When chalcopyrite AgGaS$_2$ is calculated with r2SCAN, the elastic constant C33 is 78.6 GPa and the elastic constant C44 is 23.7 GPa. Experiment gives it a C33 of 75.8 GPa (chalcopyrite, Brillouin scattering) and a C44 of 24.1 GPa (chalcopyrite, Brillouin scattering).

When CSnZr$_2$ MAX phase is calculated with SCAN, the elastic constant C33 is 255 GPa, the elastic constant C44 is 98.3 GPa and the elastic constant C66 is 86.2 GPa.

When lacunar spinel GaS$_8$V$_4$ in #216 is calculated with RPBE, the elastic constant C33 is 110 GPa, the elastic constant C44 is 48.7 GPa and the elastic constant C66 is 48.7 GPa.

We ran PBEsol on Ca$_2$Fe$_2$O$_5$ in #62 and found that its elastic constant C33 is 199 GPa, its elastic constant C44 is 60.8 GPa and its elastic constant C66 is 57.9 GPa.

We ran r2SCAN+D4 on brownmillerite Co$_2$O$_5$Sr$_2$ in #46 and found that its elastic constant C33 is 194 GPa, its elastic constant C44 is 50.5 GPa and its elastic constant C66 is 57.2 GPa.

When cubic Mg$_2$Sn is calculated with HSE06+D3, the elastic constant C33 is 94.9 GPa, the elastic constant C44 is 43.7 GPa and the elastic constant C66 is 43.7 GPa. When it is measured, the C44 is 36.6 GPa (300 K).

We ran PBEsol on rock-salt BaSe in Fm-3m and found that its elastic constant C33 is 93.6 GPa, its elastic constant C44 is 15.4 GPa and its elastic constant C66 is 15.4 GPa.

When CdP$_2$Si in #122 is calculated with BEEF-vdW, the elastic constant C33 is 97.1 GPa, the elastic constant C44 is 53.4 GPa and the elastic constant C66 is 48.6 GPa.

When spinel Cr$_2$FeO$_4$ is calculated with vdW-DF-cx, the elastic constant C33 is 250 GPa, the elastic constant C44 is 68.5 GPa and the elastic constant C66 is 68.5 GPa. When it is measured, the C44 is 117 GPa (chromite, spinel, single crystal, 298 K).

We ran revTPSS on rock-salt NaF in Fm-3m and found that its elastic constant C33 is 92.6 GPa, its elastic constant C44 is 28.1 GPa and its elastic constant C66 is 28.1 GPa. Measurements on NaF (Fm-3m) find a C44 of 28.1 GPa (295 K).

When hcp Tm in #194 is calculated with revPBE+D3, the elastic constant C33 is 97.0 GPa, the elastic constant C44 is 32.2 GPa and the elastic constant C66 is 32.4 GPa. In experiments on it, the C33 is 81.5 GPa (ultrasonic velocities at room temperature) and the C44 is 28.2 GPa (ultrasonic velocities at room temperature).

We ran r2SCAN0 on modified-fluorite O$_2$Ru and found that its elastic constant C33 is 488 GPa, its elastic constant C44 is 199 GPa and its elastic constant C66 is 199 GPa. In the lab, it shows a C44 of 144 GPa (Brillouin scattering).

We ran rVV10 on LiN3 in C2/m and found that its elastic constant C33 is 150 GPa, its elastic constant C44 is 2.1 GPa and its elastic constant C66 is 21.1 GPa.

When rock-salt HfN in #225 is calculated with optB86b-vdW, the elastic constant C33 is 626 GPa, the elastic constant C44 is 115 GPa and the elastic constant C66 is 115 GPa. As measured, it has a C44 of 150 GPa (rock salt).

When geversite (PtSb$_2$) is calculated with HSE06+D3, the elastic constant C33 is 290 GPa, the elastic constant C44 is 66.1 GPa and the elastic constant C66 is 66.1 GPa. When it is measured, the C44 is 59 GPa (pyrite, single crystal, 298 K, ultrasonic pulse-echo).

When B$_6$Ce in #221 is calculated with RPBE, the elastic constant C33 is 461 GPa, the elastic constant C44 is 70.4 GPa and the elastic constant C66 is 70.4 GPa. In the lab, B6Ce (Pm-3m) shows a C44 of 79 GPa (CsCl-type).

We ran r2SCAN+D3 on rock-salt KBr in Fm-3m and found that its elastic constant C33 is 43.6 GPa, its elastic constant C44 is 5.2 GPa and its elastic constant C66 is 5.2 GPa. Measurements on it find a C44 of 5.06 GPa (single crystal, 293 K).

When cubic NiO is calculated with vdW-DF3-opt2, the elastic constant C33 is 372 GPa, the elastic constant C44 is 57.0 GPa and the elastic constant C66 is 57.0 GPa. Experiment gives NiO (Fm-3m) a C44 of 105 GPa (NaCl-type, 296 K).

When O'3-NaNiO2 in C2/m is calculated with HSE06, the elastic constant C33 is 222 GPa, the elastic constant C44 is 68.8 GPa and the elastic constant C66 is 95.1 GPa.

When Ba2YCu3O7 in Pmmm is calculated with optB86b-vdW, the elastic constant C33 is 167 GPa, the elastic constant C44 is 53.8 GPa and the elastic constant C66 is 87.7 GPa.

When β-FeB in Pnma is calculated with rev-vdW-DF2, the elastic constant C33 is 519 GPa, the elastic constant C44 is 205 GPa and the elastic constant C66 is 197 GPa.

We ran optB88-vdW on Ca4GdO(BO3)3 in Cm and found that its elastic constant C33 is 162 GPa, its elastic constant C44 is 27.6 GPa and its elastic constant C66 is 51.1 GPa.

When CrVO4-type InO$_4$V is calculated with r2SCAN+rVV10, the elastic constant C33 is 155 GPa, the elastic constant C44 is 49.1 GPa and the elastic constant C66 is 36.1 GPa.

When NbSe$_3$ in #11 is calculated with PBE, the elastic constant C33 is 64.3 GPa, the elastic constant C44 is 27.2 GPa and the elastic constant C66 is 4.3 GPa.